Computed values

formula  symmetry  case  method  remark  result  experimental value
Hg₂Zn₃S₂Te₃  Imm2  -1% uniaxial strain along [100]  Stillinger-Weber (force field)  -  strain energy per atom 0.512 meV per atom; uniaxial stress (tension positive) -0.620 GPa  -
Al₄N₂AsSb  Pmm2  -  HISS  -  calculated band gap E_g 0.00 eV  -
HfV₃C₂N₂  P3m1  -  PBEsol+DMFT  -  largest screened d-shell local moment in the paramagnetic phase 0.383 Bohr magnetons; maximum equal-time d-shell moment 1.773 Bohr magnetons; mass enhancement m*/m 1.397  -
Rh₂PtGa  P4/mmm  on the lattice of Rh2PtSn  HSE06  -  calculated band gap E_g 0.00 eV  -
PbTa2O6  C2/m  -  vdW-DF2  doubtful  m_h* (harmonic average over directions) 0.781 mₑ  -
Sc₂InN  R-3m  -  WC  -  near-Fermi-level density of states (DOS, window half-width ≈ 0.2 eV) 0.526 states/eV per atom; average Fermi velocity 4.508 10⁵ m/s  -
famatinite-type In₀.₇₅Ga₀.₂₅As  -  -  HSEsol+SOC  -  calculated smallest valence-to-conduction band gap at the same k-point 0.281 eV  In0.75Ga0.25As (alloy, F-43m): band gap 0.57 eV (12 K, band-to-band photoluminescence peak)
TaNbPt  Fmmm  -  r2SCAN  -  mean atomic volume 17.6 Å3/atom  -
CaLaRhPt  Amm2  -  optB88-vdW  doubtful: it includes the strain energy of another functional's geometry  formation energy per atom -0.90 eV atom⁻¹  -
Cs₄Si₂As₃P  Cm  -  PBEsol  -  polycrystalline longitudinal sound velocity 2.640 km/s; polycrystalline shear wave velocity 1.394 km/s; θ_D from the mean sound velocity 143.2 K  -
BeZn4Se3Te2  Imm2  -1.5% uniaxial strain along [010]  RS-DDH  -  calculated band gap E_g 2.32 eV  -
KHF  C2/m  -  PBEsol+D4  -  static dielectric constant κ 4.8  -